Simulation summary

## CsCo2P2 [I4/mmm], [001] axis strained uniaxially by +0.8%
PBEsol+DMFT results
maximum PM-phase persistent d-shell moment: 0.097 Bohr magnetons
max. d-shell μ_inst: 1.397 Bohr magnetons
ratio of the quasiparticle effective mass to the band mass: 1.233

## LiO [P-6m2], 8 GPa
HSE06 hybrid DFT results
computed VBM–CBM gap: 3.76 eV
measured: LiO (P63/mmc) at ambient pressure: optical gap 3.0 eV (powder, 295 K, UV/Vis diffuse reflectance)

## CdGdPtGe2 [I-4m2]
SevenNet-l3i5 (machine-learned potential) results
elastic tensor component C44: 19.27 GPa
Poisson's ratio (Hill): 0.420
longitudinal wave speed cL in a polycrystal: 3.420 km s⁻¹
S-wave velocity of the polycrystalline material: 1.268 km s⁻¹
θD^el: 157.5 K

## MgCr2SnO6 [R3]
HISS results
electron effective mass: 1.50 m₀

## SnS2 [R-3m]
DFT-LDA results
volume per atom: 22.1 Å3/atom

## ScIr2Ga [Fm-3m], biaxially strained by -1% in the (110) plane
SevenNet-l3i5 (machine-learned potential) results
frequency of the lowest Γ-point optical mode (negative values denote imaginary frequencies): 107.2 cm^-1

## Cs2ThPbS4 [P2/m]
r2SCAN meta-GGA results
average high-frequency dielectric constant: 5.087
directionally averaged long-wavelength refractive index: 2.255

## MoIr [Cmmm]
HISS+SOC results
density of states within about 0.2 eV of the Fermi energy: 0.614 states/eV per atom
mean Fermi velocity ⟨vF⟩: 4.250 10⁵ m/s

## W2MoSi6 [Fmmm]
optB88-vdW results
remark: doubtful: it includes the strain energy of another functional's geometry
formation enthalpy: -0.23 eV/atom

## WC-type HfS [P-6m2], biaxially strained by +2.4% in the (11-20) plane
r2SCAN meta-GGA results
a: 3.440 Å
lattice parameter c: 3.517 Å
volumetric mass density: 9.905 g/cm^3
avg. NN distance rNN: 2.629 Å
minimum distance from Hf to its nearest neighbors: 2.629 Å
longest center-to-vertex distance in the Hf coordination polyhedron: 2.656 Å
measured: unstrained HfS (hexagonal, P-6m2): a = 3.375, c = 3.435 Å

## Mg2HgO3 [C2/m]
HSE06 hybrid DFT results
frequency of the highest optical mode at Γ in the computed cell: 720.1 cm^-1

## TaVSi2As2 [P4mm]
optB88-vdW results
volume per atom: 15.7 Å3/atom